Calculated properties

cubic ordered Al0.25Ga0.75N (Pm-3m) by HSE06 hybrid DFT → theoretical band gap E_g 2.22 eV; vs experimental value: Al0.25Ga0.75N (alloy, P63mc): band gap = 3.95 eV (film, 106 nm, 300 K, spectroscopic ellipsometry)